DFT results

Heusler AlTiFe2 | DFT (r2SCAN) | E_f -0.26 eV/atom
ZnCo2Ge2 (P-3m1) | DFT (r2SCAN) | E_f -0.01 eV/atom
BaBi2O4 (P1) | DFT (r2SCAN) | E_f -1.72 eV/atom
MgBa2Se3 (Pnma) | r2SCAN+rVV10 | E_f -2.10 eV/atom
Bi8Pb9Te9 (Amm2), spin-paired calculation | r2SCAN+rVV10 | E_f -0.31 eV/atom
Zr4ON (I4_1md) | DFT (r2SCAN) | E_f -1.67 eV/atom
Ir3O8 (P2_1/c) | DFT (r2SCAN) | E_f -0.68 eV/atom
Ti3O3N2 (Amm2) | hybrid DFT (HSE06) | E_f -2.50 eV/atom
Au4Ac2La2Ba (Immm) | DFT (r2SCAN) | E_f -0.76 eV/atom
magnesium niobate (MgNb2O6) (C2/m) | DFT (PBEsol) | E_f -2.73 eV/atom [experiment: MgNb2O6 (Pbcn): formation enthalpy -2576 kJ/mol (powder, DSC heat of reaction of MgO with Nb2O5)]
CuAs2O6 (C2/m) | DFT (r2SCAN) | E_f -1.16 eV/atom
Cr11V4O24 (R3) | hybrid DFT (HSE06) | E_f -2.40 eV/atom
Ta4C2As (P6_3/mmc) | DFT (PBEsol) | E_f -0.65 eV/atom
TiCoSbO6 (Cmm2) | r2SCAN+U | E_f -2.03 eV/atom
PdCs8I6 (I4/mmm) | r2SCAN+rVV10 | E_f -1.39 eV/atom
LuCaSi2 (Pmma) | DFT (r2SCAN) | E_f -0.70 eV/atom
Ge4As2Te7 (R3m) | rev-vdW-DF2 | E_f -0.03 eV/atom
Na2Si4O9 (P-1) | r2SCAN+rVV10 | E_f -2.84 eV/atom
Sr2Li3SbO6 (Fddd) | DFT (r2SCAN) | E_f -2.28 eV/atom
vanadyl arsenate (VO(AsO4)) (Pnma) | DFT (r2SCAN) | E_f -1.86 eV/atom
V17Ca3O20 (R-3m) | r2SCAN+U | E_f -2.28 eV/atom
Zr3Sc2Y3CsN9 (P3m1) | r2SCAN+rVV10 | E_f -1.90 eV/atom
Hf3PbC2Bi (P2/m) | DFT (r2SCAN) | E_f -0.76 eV/atom
Co2Hf3Sc (Fd-3m) | DFT (r2SCAN) | E_f -0.13 eV/atom